Fe$_4$EuCaSi$_4$ [Cmmm] was studied in hybrid DFT (HSE06), where its density of states within about 0.2 eV of the Fermi level equals 0.304 states/eV per atom, its spin polarisation near the Fermi level equals 19.51 % and its largest spin moment on one atom equals 6.873 μB.

B2 AuTi was studied in r2SCAN+rVV10, where its density of states within about 0.2 eV of the Fermi level equals 0.794 states/eV per atom, its mean Fermi velocity equals 3.576 10⁵ m/s, its spin polarisation near the Fermi level equals 21.66 % and its largest spin moment on one atom equals 0.878 μB. Experiment gives AuTi (orthorhombic Pmma) an ordered moment of 0.15 μB (for Ti, neutron diffraction).

anti-ThCr2Si2-type BiEr$_2$O$_2$ [I4/mmm] (external pressure of 2.5 GPa) was studied in DFT (PBEsol), where its density of states within about 0.2 eV of the Fermi level equals 2.660 states/eV per atom, its spin polarisation near the Fermi level equals -95.15 % and its largest spin moment on one atom equals 2.698 μB.

TiV$_4$C$_5$ [R-3m] (external pressure of 6 GPa) was studied in hybrid DFT (HSE06), where its density of states within about 0.2 eV of the Fermi level equals 0.222 states/eV per atom.

Within hybrid DFT (HSE06), Zr$_2$S [P6$_3$/mmc] (external pressure of 7.5 GPa) is found to have a density of states within about 0.2 eV of the Fermi level of 0.294 states/eV per atom.

Within DFT (r2SCAN), TaWMoCo5 [Amm2] is found to have a density of states within about 0.2 eV of the Fermi level of 0.787 states/eV per atom, a spin polarisation near the Fermi level of 6.04 % and a largest spin moment on one atom of 1.381 μB.

Within DFT (r2SCAN), NbZr$_2$B$_6$ [R-3m] (same cell size and shape as NbW$_2$B$_6$) is found to have a density of states within about 0.2 eV of the Fermi level of 0.188 states/eV per atom.

WNb$_4$ [I4/m] was studied in DFT (r2SCAN), where its density of states within about 0.2 eV of the Fermi level equals 1.133 states/eV per atom.

epsilon-TiO (ε$_{biax}$ = +0.75% in the (0001) plane) was studied in DFT (LDA) (remark: doubtful: the average over energy may be far from the value at the Fermi level itself, and can even change the other way), where its density of states within about 0.2 eV of the Fermi level equals 0.168 states/eV per atom.

Zn$_4$SrGe$_3$ [P4/mmm] was studied in optB88-vdW, where its density of states within about 0.2 eV of the Fermi level equals 0.237 states/eV per atom.

Within SCAN, ZrNb5C4 [P3m1] is found to have a density of states within about 0.2 eV of the Fermi level of 0.570 states/eV per atom.

Within DFT (LDA), Ba2CaAu [Pmmn] is found to have a density of states within about 0.2 eV of the Fermi level of 1.171 states/eV per atom.

Within r2SCAN-L, ZrTe [P-6m2] is found to have a density of states within about 0.2 eV of the Fermi level of 0.161 states/eV per atom and a mean Fermi velocity of 2.600 10⁵ m/s.

Within DFT (PBEsol), Ca2ScAg4Ge3 [P-4m2] (on the lattice of Ca2ScPd4Ge3) is found to have a density of states within about 0.2 eV of the Fermi level of 0.411 states/eV per atom, a shear modulus (Hill average) of 24.15 GPa, a Young's modulus (Hill average) of 67.50 GPa, an elastic constant C11 of 138.8 GPa, an elastic constant C12 of 74.54 GPa and an elastic constant C13 of 105.5 GPa.

Within WC, SnMn$_3$ [P6$_3$/mmc] is found to have a density of states within about 0.2 eV of the Fermi level of 0.917 states/eV per atom, a spin polarisation near the Fermi level of 11.44 % and a largest spin moment on one atom of 1.729 μB. When SnMn3 (P63/mmc) is measured, the ordered moment is 3 μB (for Mn, by neutron diffraction).

NiPtBa$_2$S$_6$ [Fm-3m] (external pressure of 1 GPa) was studied in DFT (r2SCAN), where its density of states within about 0.2 eV of the Fermi level equals 1.046 states/eV per atom.

Mn3Sn2Se2 [R-3m] was studied in SCAN (remark: doubtful: it relaxed to a cell whose proportions differ from the given one's by over 8%), where its density of states within about 0.2 eV of the Fermi level equals 0.409 states/eV per atom, its spin polarisation near the Fermi level equals -41.18 % and its largest spin moment on one atom equals 3.621 μB.

Within TASK, InFe$_6$Si [R-3m] (spin polarisation off) is found to have a density of states within about 0.2 eV of the Fermi level of 1.752 states/eV per atom.

Within DFT (LDA), BiYLa$_2$Te$_2$ [Imm2] is found to have a density of states within about 0.2 eV of the Fermi level of 0.514 states/eV per atom.

B4P2NSb [P3m1] was studied in GFN1-xTB (tight binding), where its density of states within about 0.2 eV of the Fermi level equals 0.114 states/eV per atom.

Ni$_2$SSe$_2$ [R-3m] was studied in rev-vdW-DF2, where its density of states within about 0.2 eV of the Fermi level equals 0.623 states/eV per atom.

Within rSCAN, GaFe$_6$Ge [P4/mmm] (under biaxial strain of +3% in the (001) plane, other dimensions fixed) is found to have a density of states within about 0.2 eV of the Fermi level of 0.479 states/eV per atom, a spin polarisation near the Fermi level of -3.09 %, a largest spin moment on one atom of 2.713 μB, an energy relative to the unstrained cell of 19.96 meV/atom and a mean in-plane stress, positive in tension of 8.782 GPa.

Zr2Ti2Hg [Cmmm] was studied in r2SCAN+SOC, where its density of states within about 0.2 eV of the Fermi level equals 1.125 states/eV per atom.

InHg$_2$AgSc$_4$ [R-3m] was studied in DFT (r2SCAN), where its density of states within about 0.2 eV of the Fermi level equals 0.827 states/eV per atom.